When LaCuO2 (P63/mmc) is calculated with HSE06, the volume is 18.0 Å³ per atom. In experiments on LaCuO2 (R-3m), the volume is 18.10 Å³/atom (diffraction).
We ran LDA+U on tetragonal Cs2MnF4 (I4/mmm) and found that its largest spin moment on one atom is 4.665 μB.
When rhombohedral SnPbAs2 (R3m) (shear strain of +1.2% between the [11-20] and [1-100] directions) is calculated with r2SCAN+rVV10, the mean distance to the nearest neighbour is 2.885 Å, the shortest distance from Sn to its first shell of neighbours is 2.824 Å and the longest distance from Sn to its first shell of neighbours is 2.929 Å.
We ran WC on tetragonal HfRh (P4/mmm) (remark: doubtful: it includes the strain energy of another functional's geometry) and found that its formation energy is -0.84 eV per atom. In the lab, HfRh (Pm-3m) shows a formation enthalpy of -192 kJ/mol (give or take 0.023).
We ran HSE03+SOC on triclinic C8H9FN2O3 (P-1) and found that its computed smallest direct gap is 4.013 eV.
When monoclinic AuAg (P2_1/m) is calculated with BLYP (remark: doubtful), the mean Fermi velocity is 11.17 10⁵ m/s.
When rhombohedral CaZnGe2O6 (R-3) is calculated with WC, the mean electron effective mass is 0.37 electron masses.
When monoclinic CsSbF4 (C2) (keeping the CsAsF4 lattice) is calculated with rev-vdW-DF2, the computed smallest direct gap is 4.342 eV.
We ran PET-OMat-S (machine-learned potential) on orthorhombic Cu2ZnSnS4 (Ama2) and found that its volume is 20.5 Å³ per atom. Experiment gives Cu2ZnSnS4 (I-4) a volume of 20.02 Å³/atom (293 K, diffraction).
When tetragonal HfZr4Zn (P4/mmm) ((100) in-plane biaxial strain of +1.5%) is calculated with rMGGAC, the density of states within about 0.2 eV of the Fermi level is 1.124 states/eV per atom.
When Co3Ni2Cu2 (R3m) (at 6 GPa) is calculated with PBEsol, the volume is 10.3 Å³ per atom.
When monoclinic C14H4S12 (P2_1) is calculated with r2SCAN+D3(BJ), the volume is 15.8 Å³ per atom. Experimentally, it has a volume of 16.21 Å³/atom (210 K, diffraction).
We ran PBEsol on orthorhombic Mn3P (Cmcm) (-1.6% [010] uniaxial strain) and found that its lattice constant a is 3.469 Å, its lattice constant b is 14.59 Å, its lattice constant c is 3.472 Å, its density is 7.401 g/cm³, its mean distance to the nearest neighbour is 2.244 Å and its shortest distance from Mn to its first shell of neighbours is 2.195 Å. In experiments on unstrained Mn3P (I-4), the density is 6.753 g/cm³ (X-ray).
When monoclinic K2Li2RhO4 (C2/m) is calculated with PBEsol+DMFT, the computed band gap is 0.00 eV.
When tetragonal BaSr3Zr4O12 (P-42m) ((001) in-plane biaxial strain of -0.5%) is calculated with HSE06, the computed smallest direct gap is 5.181 eV.
When MnNi5Ga6 (Immm) (-1% biaxial strain in the (001) plane) is calculated with r2SCAN (remark: not the ground state; doubtful: it relaxed to a cell whose proportions differ from the given one's by over 8%), the volume is 12.2 Å³ per atom.
When monoclinic SbGa3Se4Te2 (Cm) is calculated with evGW0@r2SCAN, the computed band gap is 1.51 eV.
When monoclinic Ni3Al5 (C2/m) is calculated with EAM (force field), the bulk modulus is 137 GPa.
When tetragonal Na2TeO4 (I4/mmm) is calculated with PBEsol, the elastic constant C13 is 45.14 GPa, the elastic constant C33 is 135.2 GPa, the elastic constant C44 is 24.79 GPa, the Poisson's ratio (Hill average) is 0.280, the longitudinal speed of sound in a polycrystal is 6.007 km/s and the transverse speed of sound in a polycrystal is 3.320 km/s.
We ran PBEsol on monoclinic Sr2BiSbO6 (C2/m) and found that its computed band gap is 2.00 eV.
When monoclinic Ti8C2N3 (C2/m) ((001) in-plane biaxial strain of +0.75%) is calculated with r2SCAN, the density of states within about 0.4 eV of the Fermi level is 0.515 states/eV per atom, the energy relative to the unstrained cell is 1.627 meV/atom and the mean in-plane stress, positive in tension is 3.029 GPa.
When orthorhombic PbMgF4 (Cmcm) is calculated with PBEsol, the computed band gap is 4.96 eV.
We ran PET-OMat-S (machine-learned potential) on tetragonal Cs2MnF5 (P4/mmm) ((001) in-plane biaxial strain of +1%) (remark: not the ground state) and found that its volume is 23.3 Å³ per atom.
We ran PBEsol on L11 PtCo and found that its net magnetic moment is 1.07 μB per atom. Experiment gives PtCo (L1_0, P4/mmm) a saturation moment per atom of 0.95 μB (sample only partially ordered, neutron diffraction).
We ran r2SCAN on monoclinic BaCuNiF6 (C2) and found that its volume is 15.2 Å³ per atom.
When orthorhombic Nb2SbO7F (Cmmm) ((001) in-plane biaxial strain of +1.5%) is calculated with PBEsol, the mean electron effective mass is 0.30 electron masses.
When Zn2GeSiN4 (I-42m) is calculated with LDA, the mean electron effective mass is 0.26 electron masses.
We ran revTPSS on MgHfNi4 (F-43m) and found that its formation energy is -0.39 eV per atom.
We ran r2SCAN on cubic MoNi7 (Fm-3m) ((001) in-plane biaxial strain of -3%) and found that its volume is 10.8 Å³ per atom.
We ran r2SCAN on PtSbSe (Pmn21) and found that its lowest optical phonon at the zone centre (negative if imaginary) is 68.51 cm⁻¹.
We ran PET-OMat-S (machine-learned potential) on YRu2AsP (I4mm) and found that its elastic constant C44 is 54.20 GPa, its Poisson's ratio (Hill average) is 0.278, its longitudinal speed of sound in a polycrystal is 5.486 km/s, its transverse speed of sound in a polycrystal is 3.042 km/s and its elastic Debye temperature is 394.3 K.
When monoclinic CdMnS2 (Cm) ((100) in-plane biaxial strain of -1%) is calculated with LDA, the net magnetic moment is 0.00 μB per atom.